First-principles data

At the vdW-DF-cx level, C₃H₉ClSn (space group P2₁/m) (remark: doubtful) shows a hole effective mass (harmonic mean over directions) of 3.193 m₀.

According to rev-vdW-DF2, MoNi₂Ru₃ (space group Amm2) (-1% uniaxial strain parallel to [100]) has a DOS near E_F (about ±0.2 eV) of 1.051 states/eV per atom, a total energy per atom referenced to zero strain of 1.761 meV atom⁻¹ and a σ (uniaxial, tension positive) of -4.176 GPa.

According to r2SCAN+rVV10, POI3 (space group Pmn21) (remark: doubtful: the differences between the cells may be largely numerical noise or rounding) has a theoretical lowest direct bandgap of 2.555 eV.

Experimentally, Ga2O3 (beta, monoclinic, C2/m) has an electron mass of 0.28 m_e. At the rev-vdW-DF2 level, gallium oxide (Ga₂O₃) (space group Pnma) shows a m_e* of 0.24 m₀.

According to DFT-r2SCAN, C₄Ge₃Pb (space group Pm) has a mean atomic volume of 15.2 Å^3/atom.

At the rMS-RPBEl level, CrHfN (space group P4/nmm) shows a DOS near E_F (about ±0.2 eV) of 0.508 states/eV per atom.

At the DFT-r2SCAN level, Ta2CoMo6 (space group C2/m) shows an average nearest-neighbor distance at the 8-coordinate Co site of 2.727 Å.

According to RS-DDH, Cs₃KO₆Rb₂ (space group Imm2) (+2.4% isotropic strain within the (001) plane) has a theoretical bandgap energy of 4.42 eV.

According to DFT-HSE06, RhRuTi₆ (space group I4/mmm) (constrained to the Zr₆RuRh lattice) has a DOS near E_F (about ±0.2 eV) of 0.846 states/eV per atom, a modulus of rigidity (Hill average) of 40.32 GPa, a Hill-averaged Young's modulus of 94.55 GPa, a second-order elastic constant C11 of 112.0 GPa, a second-order elastic constant C12 of 34.57 GPa and a second-order elastic constant C13 of 15.58 GPa.

According to r2SCAN+D3(BJ), SbOI3 (space group C2/m) has a formation energy per atom of -0.60 eV atom⁻¹.

When MnPt3 (Cu3Au type, Pm-3m) is measured, the ordered moment is 3.64 μB (for Mn). At the r2SCAN+SOC level, L12 MnPt₃ (uudd state) shows a maximum spin magnetic moment on a single atom of 4.021 μB and a maximum on-site orbital magnetic moment (absolute value) of 0.020 μB.

At the rev-vdW-DF2 level, RbPb2F5 (space group I4/mmm) shows a modulus of rigidity (Hill average) of 14.86 GPa, a Hill-averaged Young's modulus of 38.12 GPa, a second-order elastic constant C11 of 92.27 GPa, a second-order elastic constant C12 of 33.27 GPa and a second-order elastic constant C13 of 6.78 GPa.